First-principles data

α-GeSe (space group Pnma), sheet, 3 layers by rev-vdW-DF2 → calculated band gap 0.87 eV [experimental value: GeSe (Pnma): band gap 1.26 eV (nanostructure, 4 layers, diffuse reflectance)]
hafnium titanate (100) (space group C2/m), 12.1 Å film by DFT (PBEsol) → calculated band gap 3.07 eV [experimental value: HfTiO4 (orthorhombic, Pbcn): optical gap 3.42 eV (film, as deposited, indirect allowed transition, XPS Hf:Ti 0.48:0.52, optical absorption)]
In2SeS (space group Pmn21) by HSE06@PBE → calculated band gap 1.19 eV
ilmenite potassium metaantimonate (10-11), 18.2 Å film by DFT (PBEsol) → calculated band gap 2.51 eV
geversite (platinum diantimonide) by r2SCAN meta-GGA → calculated band gap 0.00 eV [experimental value: band gap 0.1 eV (indirect, approximate, optical absorption)]
GaBAs2 (space group R3m), (11-20) surface, 14.9 Å film by PBE+D3(BJ) → calculated band gap 0.18 eV
MnFeCo2B2 (space group Fmm2) by DFT (PBEsol) → calculated band gap 0.00 eV
3C-carborundum (110) (space group F-43m), 13.9 Å film, hydrogen-capped by HSE06@PBE → calculated band gap 2.61 eV [experimental value: bulk SiC (F-43m): band gap 2.3 eV]
caesium iodide, slab model of the (110) surface, about 10 Å thick, with K for the outermost Cs by DFT (PBEsol) → calculated band gap 2.91 eV
In2AlAs3 (11-20) (space group P3m1), 4.3 Å film by DFT (PBE) → calculated band gap 1.69 eV
GaBP2 (space group P3m1) by DFT (PBE) → calculated band gap 0.33 eV
indium(II) telluride (space group P6_3/mmc), nanosheet, 2 layers by DFT (PBEsol) → calculated band gap 0.92 eV [experimental value: InTe (P63/mmc): band gap 1.8 eV (film, 2 layers, scanning tunnelling spectroscopy)]
Cs3KAg4O4 (space group Imm2) by HSE06 hybrid DFT → calculated band gap 2.85 eV
NaCrSe2 (space group R-3m) by DFT (PBE) → calculated band gap 0.80 eV
WSeTe (space group P-3m1) by HSE06@PBE → calculated band gap 1.07 eV
SiH (space group P-3m1), sheet, 3 layers by PBE0@PBE (remark: doubtful: differences from other cells or methods may come from unequal k-meshes, smearings or other settings) → calculated band gap 3.50 eV
CaMnFeP2 (100) (space group I-4m2), 3.8 Å film by DFT (PBEsol) (remark: doubtful) → calculated band gap 0.00 eV
AgSiF6 (space group P-1), sheet, 2 layers by PBE+D3(BJ) → calculated band gap 0.00 eV
alpha-cadmium(II) sulfate (100), 16.3 Å film by r2SCANh+D4 → calculated band gap 4.65 eV
BaSrZrTiO6 (space group Pm) by HSE06 hybrid DFT → calculated band gap 3.73 eV
SnGeSSe (space group Pmc2_1) by HSE06@PBE → calculated band gap 1.09 eV
Zn2SeS (space group P3m1), (11-20) surface, 3.9 Å film by PBE0+D3(BJ)-ATM → calculated band gap 4.71 eV
LiGeSi (11-20) (space group R3m), 5.8 Å film by RPBE+D3 → calculated band gap 0.00 eV
LiRh2As (110) (space group Fm-3m), 4.1 Å film by r2SCAN meta-GGA → calculated band gap 0.00 eV
PbSnSTe (space group R3m), (11-20) surface, 4.4 Å film by DFT (PBE) → calculated band gap 1.25 eV
WMo2N3 (space group P-6m2), (11-20) surface, 5.7 Å film by DFT (PBEsol) → calculated band gap 0.00 eV
Na2TaNbO6 (11-20) (space group R-3), 11.1 Å film by PBE0@PBE → calculated band gap 5.37 eV
ZrSn3S8 (space group P2/m), sheet, 2 layers by HSE06@PBE → calculated band gap 1.77 eV
RbK2AuO (space group P4/mmm) by DFT (PBEsol) → calculated band gap 0.23 eV
GaAlAs2 (space group P3m1) by HSE06@PBE → calculated band gap 1.43 eV
cubic boron monophosphide (110), 16.0 Å film by DFT (PBE) → calculated band gap 0.37 eV [experimental value: bulk BP (adamantine, F-43m): band gap 2.0 eV (300 K)]
fcc zinc metal (001), 3.8 Å film by DFT (PBEsol) → calculated band gap 0.00 eV [experimental value: bulk Zn (P63/mmc): band gap 0 eV (a metal, no gap)]